Computed values

We ran r2SCAN0 on ordered Ga0.5Al0.5As (space group P3m1, #156) and found that its calculated band gap is 2.47 eV.

We ran PET-OMAD-S (machine-learned potential) on scandium dioxide (space group P-1, #2) and found that its lowest optical phonon at the zone centre (negative if imaginary) is 43.37 cm⁻¹.

When Mg4AlNbO8 (space group F-43m) is calculated with PET-MAD-S 1.6 (machine-learned potential) (remark: without LO-TO splitting), the top optical phonon is 842 cm-1.

We ran optB88-vdW on Al2LaMg (space group P4/mmm, #123) and found that its lowest optical phonon at the zone centre (negative if imaginary) is 92.03 cm⁻¹.

We ran rev-vdW-DF2 on boron nitride (space group Fmm2, #42) (+2% biaxial strain in the (010) plane) (remark: without LO-TO splitting) and found that its top optical phonon is 1235 cm-1. Measurements on unstrained BN (hexagonal, AA' stacking, P63/mmc) find a highest zone-centre phonon of 1366 cm⁻¹ (Raman spectroscopy).

We ran N12 on F6HgRbSc (space group P312, #149) (remark: without LO-TO splitting) and found that its top optical phonon is 479 cm-1.

We ran DFT-PBEsol on ordered Cd0.6Hg0.4Te (space group I-4m2, #119) and found that its lowest optical phonon at the zone centre (negative if imaginary) is 21.22 cm⁻¹.

We ran DFT-HSE06 on AgAuCuIn (space group I-4m2, #119) (on the lattice of PdAuAgIn) and found that its lowest optical phonon at the zone centre (negative if imaginary) is 85.03 cm⁻¹.

When Cs2AlH5 (space group P4/mmm) is calculated with DFT-r2SCAN, the mean electron mass is 0.61 m_e.

We ran PET-OMat-S (machine-learned potential) on rubidium tellurate (space group I4/mmm, #139) and found that its shear modulus (Hill average) is 29.99 GPa, its Young's modulus (Hill average) is 74.28 GPa, its elastic constant C11 is 155.8 GPa, its elastic constant C12 is 22.19 GPa, its elastic constant C13 is 17.94 GPa and its elastic constant C33 is 52.64 GPa.

When GaMgNiRu (space group F-43m, #216) (on the lattice of RuNiZnGa) is calculated with DFT-HSE06, the density of states within about 0.2 eV of the Fermi level is 0.272 states/eV per atom, the spin polarisation near the Fermi level is -7.63 % and the largest spin moment on one atom is 0.155 μB.

We ran WC on MoN4NbZr2 (space group Pmm2, #25) and found that its calculated band gap is 0.00 eV.